First-principles data

crystal & symmetry & experiment & functional & result \\
\hline
cubic KMnF3 & - & a = 4.19 Å (perovskite, 298 K, cubic or pseudocubic cell) & LAK & lattice constant a 4.192 Å \\
NaInO2 & R-3m & a = 3.235 Å (rhombohedral delafossite, hexagonal setting) & PBE & lattice constant a 3.282 Å; lattice constant c 16.615 Å \\
chalcopyrite CuGaTe2 & I-42d & a = 5.994, c = 11.91 Å & HSE06+D3 & lattice constant a 5.957 Å; lattice constant c 11.826 Å \\
Heusler Co2TiAl & Fm-3m & a = 5.847 Å & BEEF-vdW & lattice constant a 5.847 Å \\